According to GGA-PBEsol, CdGa₂S₄ (Ama2, orthorhombic) has a mean electron effective mass of 0.21 electron masses. Experiment gives CdGa2S4 (I-4) an electron mass of 0.19 m_e (single crystal, in the basal plane, 10 K, analysis of measured exciton spectra).
According to rev-vdW-DF2, a sheet of orthorhombic GeS (Pnma) (4 layers) (remark: doubtful) has a mean electron effective mass of 1.64 electron masses.
According to MACE-MPA-0 (machine-learned potential), the (0 0 1) Ba₂BiSb₂ surface (Immm, orthorhombic) (slab thickness = 15.0 Å) has a surface energy of 0.52 J/m².
According to LDA, a lithium substitutional on copper in MoIrCuAl₆ (Cm, monoclinic) (substitution level 1/4) has a density of states within about 0.4 eV of the Fermi level of 0.451 states/eV per atom.
According to GGA-PBEsol, rock-salt SnSe has a volume of 26.2 Å³ per atom. Measurements on SnSe (Fm-3m) find a volume of 27.27 Å³/atom (diffraction).
At the PBE+D3(BJ) level, the (0 0 1) K₃Cl₂Br surface (Immm, orthorhombic) (slab thickness = 13.8 Å) shows an electron affinity of 0.73 eV.
At the GGA-PBEsol level, La₂NiPd₃Zn₃Ge₃ (P3m1, trigonal) shows a formation energy of -0.59 eV per atom.
At the rVV10 level, a 2D slab of SnGeSb₄Te₈ (Cm, monoclinic) (1L) shows a mean distance to the nearest neighbour of 3.022 Å, a height between the outermost atoms of 11.51 Å, a lattice constant a of 4.342 Å and a lattice constant b of 7.527 Å.